According to GAM, Al₂AsSb (P-4m2) has a volume of 27 Å³ per atom.
According to HSE03, Cu3AsTe2Se2 (C2) has a volume of 24 Å³ per atom.
At the vdW-DF3-opt1 level, AuBiOTe (Cmme) shows a volume of 22 Å³ per atom.
At the PET-MAD-S 1.6 (machine-learned potential) level, Pb2SiC3 (P3m1) shows a volume of 16 Å³ per atom.
According to PBEsol, Mo2IrNi (Pmmm) has a volume of 14 Å³ per atom.
At the PBEsol level, HgScAu2Si2 (Amm2) shows a volume of 18 Å³ per atom.
At the rVV10 level, Sn2S3Te (P-3m1) (+0.5% biaxial strain in the (0001) plane) shows a volume of 26 Å³ per atom.
According to HSE12s, MoPt₂Co (P4/mmm) has a volume of 15 Å³ per atom.
At the PET-OMat-S+D3(BJ) (machine-learned potential) level, LiTaOsPb (F-43m) shows a volume of 16 Å³ per atom.
According to r2SCAN, MgAg₂GeSe₄ (I-4) (+0.8% uniaxial strain along [100]) has a volume of 26 Å³ per atom.
At the r2SCAN level, Zr₂TaNbGe₂ (P-4m2) shows a volume of 19 Å³ per atom.
At the r2SCAN level, molybdenum triboride (R-3m) (+1.6% biaxial strain in the (0001) plane) shows a volume of 9 Å³ per atom.
According to PBEsol, thallium arsenic selenide (R3m) has a volume of 28 Å³ per atom. In the lab, Tl3AsSe3 (R3m) shows a volume of 28.50 Å³/atom (diffraction).
According to PET-MAD-S 1.6 (machine-learned potential), SnSi₅As₈ (Pm) has a volume of 24 Å³ per atom.
At the r2SCAN level, In₃Sn₂ (P-3m1) shows a volume of 29 Å³ per atom.
At the TM level, cadmium cyanamide (R-3m) (-0.8% biaxial strain in the (11-20) plane) shows a volume of 13 Å³ per atom. In the lab, unstrained CdCN2 (R-3m) shows a volume of 13.10 Å³/atom (diffraction).
At the PET-OMAD-S (machine-learned potential) level, Ca₂Ti₂SnSiO₁₀ (C2) (+2.25% biaxial strain in the (010) plane) shows a volume of 13 Å³ per atom.
According to OFR2, Pd3In (Pm-3m) (-1.5% biaxial strain in the (111) plane) has a volume of 15 Å³ per atom.
According to rigid-ion Morse (force field), Ba₂SrO₃ (P-3m1) has a volume of 19 Å³ per atom.
At the PBEsol level, Sn₂Ge₃S₂Se₃ (R3m) (-0.75% uniaxial strain along [0001]) (remark: doubtful: it relaxed to a cell whose proportions differ from the given one's by over 8%) shows a volume of 22 Å³ per atom.
According to PET-OMAD-S (machine-learned potential), In₂Al₅As₄P₃ (R3m) (+1% biaxial strain in the (0001) plane) has a volume of 24 Å³ per atom.
At the PBEsol level, MnCoB (Ima2) shows a volume of 9 Å³ per atom.
At the SG4 level, Ti₅AlMo₃Ni₃ (Cmm2) shows a volume of 14 Å³ per atom.
According to HSE06, InMnGaF₆ (P312) (-1.5% biaxial strain in the (0001) plane) has a volume of 17 Å³ per atom.
At the SCAN+rVV10 level, Pt₉MgAl₂ (P-3m1) shows a volume of 14 Å³ per atom.
According to SCAN+rVV10, SnGeSi (P-3m1) has a volume of 25 Å³ per atom.
According to MACE-MPA-0+D3(BJ) (machine-learned potential), CsLiCu₂Br₄ (I222) (+1% uniaxial strain along [100]) has a volume of 31 Å³ per atom.
According to rev-vdW-DF2, LaSc₂Ga₃ (P4/mmm) (+0.8% biaxial strain in the (001) plane) has a volume of 21 Å³ per atom.
At the PET-MAD-S 1.6 (machine-learned potential) level, GaAl2N3 (Imm2) (at 3 GPa) shows a volume of 11 Å³ per atom.
According to PBEsol+SOC, platinum ditelluride (P-3m1) has a volume of 24 Å³ per atom. In experiments on PtTe2 (P-3m1), the volume is 24.43 Å³/atom (diffraction).
According to r2SCAN, HgZn₃S₂Se₂ (Pm) (+2% uniaxial strain along [100]) has a volume of 23 Å³ per atom.
According to PBEsol, MoAs2 (C2/m) (-0.8% biaxial strain in the (001) plane) has a volume of 16 Å³ per atom. Measurements on unstrained MoAs2 (C2) find a volume of 16.77 Å³/atom (diffraction).